According to r²SCAN, a (110)-oriented surface of Mo (molybdenum) (11.1 Å film) has a vacuum work function of 4.50 eV. Experiment gives the (110) surface of Mo (Im-3m) a work function of 4.95 eV ((110) face). According to PET-MAD-S 1.6 (machine-learned potential), La1 Si2 Ti1 (Pmn2_1, orthorhombic) has an arithmetic mean of the Voigt and Reuss shear moduli of 58.91 GPa and a Hill-averaged Young's modulus of 144.6 GPa. According to GGA-PBE, Al3 Ga1 In2 N6 (Cm, monoclinic) has a CBM effective mass of 0.18 mₑ. At the PET-OMAD-S+D3(BJ) (machine-learned potential) level, a neutral H interstitial in Au2O3 (Fdd2) (30-atom cell, Au-rich) shows an E_form of -0.96 eV. At the AM05 level, Al1 Hf2 N6 Zr3 (C2, monoclinic) shows a computed bandgap of 0.00 eV. At the MS2 level, AlSb (aluminium antimonide) (remark: doubtful: it includes the strain energy of another functional's geometry) shows a formation energy from the elements of -0.22 eV per atom. As measured, it has a formation enthalpy of -50.2 kJ/mol (cubic, 298 K). At the r²SCAN level, a (010)-oriented surface of FeB-type titanium monosilicide (Pnma, orthorhombic) (5.5 Å film) shows a vacuum work function of 4.13 eV. According to r²SCAN+rVV10, Ba4 Cd1 Hg1 Sn2 (R-3m, rhombohedral) (remark: doubtful) has an arithmetic mean of the Voigt and Reuss shear moduli of 13.82 GPa, a Hill-averaged Young's modulus of 35.69 GPa, a C11 of 51.99 GPa, a C12 of 19.12 GPa, a C13 of 14.21 GPa and a C33 of 57.54 GPa. At the rigid-ion Morse (force field) level, a (100)-oriented surface of Li2CaGeO4 (lithium calcium germanate) (I-42m, tetragonal) (5.1 Å film) shows a specific surface energy of 1.09 J m-2. At the PET-OMat-S (machine-learned potential) level, the (001) surface of W2MoSi6 (C222) (19.9 Å film) shows a specific surface energy of 1.63 J m-2. According to MACE-MPA-0 (machine-learned potential), a (001)-oriented surface of cubic palladium diselenide (9.4 Å film) has a specific surface energy of 0.19 J m-2. At the GGA-PBE level, substitutional calcium on the silver site (CaAg) in Ag2 Sr1 Te4 Zr1 (Cmm2, orthorhombic) (1 in 8) shows an average nearest-neighbor distance at the 4-coordinate dopant site of 3.145 angstrom and a change in average atomic volume of -1.820 %. According to GGA-PBE, a neutral germanium vacancy defect (VGe) (site 2 of 2) in Ge2 Hf1 O8 Zr1 (I-4m2, tetragonal) (36-atom cell, from the pure elements) (remark: doubtful: it includes the strain energy of another functional's geometry) has an E_form of 10.95 eV. According to r²SCAN, a (100)-oriented surface of Al2 Co1 Ni1 (Pmma, orthorhombic) (6.1 Å film) has a density of states N(E) averaged over approximately EF ± 0.2 eV of 0.581 states/eV per atom. According to GGA-PBE, substitutional bismuth on the silicon site (BiSi) (next to 5 Co, 2 Ru and 6 Si) in Co3 Ru1 Si4 (R3, rhombohedral) (25% Bi) has a lattice parameter c of 8.294 angstrom, an average nearest-neighbor distance at the 13-coordinate dopant site of 2.896 angstrom and a change in average atomic volume of 20.22 %. At the GGA-PBE level, substitutional silicon on the aluminum site (SiAl) in Al1 In1 O3 (P6_3/mmc, hexagonal) (1 in 6) shows an energy of substitution of 2.59 eV. According to HSE06, the (110) surface of rock-salt BaTe (Fm-3m) (7.4 Å film) has an ionization energy of 4.03 eV. When BaTe (cubic, Fm-3m) is measured, the ionisation energy is 4.8 eV (298 K, photoelectric threshold). According to r²SCAN+SOC, the (001) surface of ThB12 (Fm-3m) (11.3 Å film) (remark: doubtful: it includes the strain energy of another functional's geometry) has a specific surface energy of 3.62 J m-2. At the r²SCAN level, Nb1 O4 Ti1 (Cmmm, orthorhombic) shows a density of states N(E) averaged over approximately EF ± 0.2 eV of 0.558 states/eV per atom. At the SCC-DFTB (tight binding) level, Ag1 Si4 (Fmmm, orthorhombic) shows a computed bandgap of 0.00 eV. At the GGA-PBEsol level, substitutional carbon on the nitrogen site (CN) in InN (indium mononitride) (under -1.5% of biaxial strain in the (0001) plane, 25% C) shows a cell parameter a of 3.478 angstrom, a lattice parameter c of 5.912 angstrom, an average nearest-neighbor distance at the 4-coordinate dopant site of 2.195 angstrom and a change in average atomic volume of 2.048 %. According to GGA-PBEsol, substitutional nitrogen on the oxygen site (N_O) (site 2 of 6) in O10 Ta3 V1 (Amm2, orthorhombic) (10% N) has a cell parameter a of 7.157 angstrom, a b-axis lattice constant of 7.071 angstrom, a lattice parameter c of 9.405 angstrom, an average nearest-neighbor distance at the 2-coordinate dopant site of 1.962 angstrom and a change in average atomic volume of 3.948 %. At the WC level, alpha-aluminum(III) oxide shows a computed bandgap of 6.01 eV. Measurements on Al2O3 (R-3c) find a band gap of 9.0 eV (sapphire, 300 K). According to GGA-PBE, a neutral Cd vacancy (site 2 of 2) in Cd2SeSO8 (Pm) (24-atom cell) has an average nearest-neighbor outward relaxation at the defect site of 0.082 angstrom and a maximum atomic displacement in the host lattice of 0.240 angstrom.